DFT results

Experiment gives NiF2 (P42/mnm) a volume of 11.11 Å³/atom (diffraction). DFT (PBEsol) gives rutile NiF₂ (remark: doubtful) a volume of 10.7 Å³ per atom.

PBEsol+D3 gives ordered AlAs₀.₇₅P₀.₂₅ (space group P4̄3m) a volume of 22.3 Å³ per atom.

DFT (PBE) gives W₂Ni (space group I4/mmm) a volume of 14.5 Å³ per atom.

SevenNet-0 (machine-learned potential) predicts that ordered Sn₀.₂₅Si₀.₂₅Ge₀.₅ (space group R3m) has a volume of 25.5 Å³ per atom.